Simulation summary

DFT-PBEsol gives Na2O (Fm-3m) (at 5 GPa) a volume of 13 Å³ per atom. When Na2O (Fm-3m) at ambient pressure is measured, the volume is 14.25 Å³/atom (diffraction).
PW91 predicts that zinc-blende GaSb (F-43m) (+1% uniaxial strain along [001]) has a volume of 30 Å³ per atom.
DFT (LDA) gives cubic cadmium telluride (ε_biax = +1% in the (001) plane) a volume of 33 Å³ per atom. In the lab, unstrained CdTe (F-43m) shows a volume of 34.01 Å³/atom (diffraction).
DFT (LDA) gives GaAlN2 (P4/mmm) a volume of 9 Å³ per atom.
DFT-r2SCAN gives Al (Fm-3m) a volume of 16 Å³ per atom. In the lab, Al (Fm-3m) shows a volume of 16.41 Å³/atom (diffraction).
DFT-PBEsol predicts that SrIn4 (I4/mmm) has a volume of 28 Å³ per atom.
DFT-PBE gives ordered ZnSe0.5Te0.5 (P-4m2) a volume of 26 Å³ per atom.
DFT-PBEsol predicts that LaB6 (Pm-3m) (-1.6% biaxial strain in the (001) plane) has a volume of 10 Å³ per atom. In the lab, unstrained LaB6 (Pm-3m) shows a volume of 10.26 Å³/atom (diffraction).
revPBE predicts that B2NAs (P-4m2) has a volume of 10 Å³ per atom.
DFT-r2SCAN predicts that epsilon-zirconium dihydride (I4/mmm) has a volume of 9 Å³ per atom. Experiment gives ZrH2 (I4/mmm) a volume of 9.13 Å³/atom (diffraction).
optB88-vdW predicts that Ca3Tl2Cd (P-3m1) has a volume of 29 Å³ per atom.
PET-OMAD-S (machine-learned potential) predicts that fluorite-type PtGa2 (Fm-3m) (ε_biax = -1% in the (110) plane) has a volume of 17 Å³ per atom. Measurements on unstrained PtGa2 (Fm-3m) find a volume of 17.21 Å³/atom (diffraction).
DFT-PBEsol gives Ba2Mg4Bi3As (Cm) a volume of 32 Å³ per atom.
BLYP gives niobium carbide (P6_3/mmc) a volume of 12 Å³ per atom. When NbC (Fm-3m) is measured, the volume is 11.16 Å³/atom (diffraction).
PET-OMat-S (machine-learned potential) predicts that ordered Sc0.5In0.5N (R3m) (+1.5% [11-20] uniaxial strain) has a volume of 15 Å³ per atom.
PET-OMAD-S (machine-learned potential) predicts that ZnCdSeTe (Pmm2) has a volume of 28 Å³ per atom.